Benchmark for UC5O6N2H2 (C2/c)

Volume. Calculations give 11.92 Å³/atom with r2SCAN+rVV10. Experiment gives 12.28 Å³/atom (298 K, diffraction).